Calculated properties

hexagonal Hf3P2S3 (P-62m), -1.5% biaxial strain in the (0001) plane
functional: PET-MAD-S 1.6 (machine-learned potential)
strain energy: 10.28 meV/atom
average of the two in-plane principal stresses (tension taken as positive): -5.848 GPa

TiSiC2 (P3m1)
functional: PBEsol
computed Eg^dir: 0.909 eV

orthorhombic InGaAsSb (Pmm2), -1.2% uniaxial strain along [100]
functional: PET-OMAD-S (machine-learned potential)
strain energy: 0.777 meV/atom
σ_uniaxial (tensile > 0): -0.728 GPa

monoclinic InAl2AsP2 (Cm)
functional: r2SCAN
V/N: 22.8 Å^3/atom

cubic VFeCoGe (F-43m), -0.75% uniaxial strain along [111]
functional: LAK
remark: doubtful
density of states N(E) averaged over approximately EF ± 0.2 eV: 0.337 states/eV per atom
mean Fermi velocity ⟨vF⟩: 2.270 10⁵ m/s
spin polarisation of the electronic states near the Fermi level: 22.99 %
largest local magnetic moment (spin contribution): 1.572 μB

TiSSe, 2D slab, +1.5% uniaxial strain in its plane, at right angles to a shortest lattice vector
functional: PBEsol
work function: 5.47 eV

r-boron nitride (R3m)
functional: GW (G0W0 from PBE)
computed electronic band gap: 5.78 eV
observed: optical gap = 5.95 eV (3-layer polytype, 8 K, micro-photoluminescence)

monoclinic copper diphosphide (P21/c)
functional: HSE06
computed Eg^dir: 1.588 eV

monoclinic ordered Zr0.5Ti0.5O2 (P21)
functional: SevenNet-0 (machine-learned potential)
V/N: 11.1 Å^3/atom

tetragonal ZrCrN2 (P4/mmm), on the lattice of ZrTiN2
functional: PBEsol
density of states N(E) averaged over approximately EF ± 0.2 eV: 0.361 states/eV per atom
mean Fermi velocity ⟨vF⟩: 5.690 10⁵ m/s
spin polarisation of the electronic states near the Fermi level: 21.00 %
largest local magnetic moment (spin contribution): 2.725 μB

WRuIrCo (Pmmm)
functional: MACE-MPA-0 (machine-learned potential)
Hill shear modulus: 185.4 GPa
Hill Young's modulus EH: 466.4 GPa
νH: 0.258
vL (polycrystal): 5.901 km s⁻¹
S-wave velocity of the polycrystalline material: 3.371 km s⁻¹
Debye temperature from elastic constants: 466.8 K

trigonal SrGeTeO6 (P312)
functional: r²SCAN+D3(BJ)
computed Eg^dir: 4.206 eV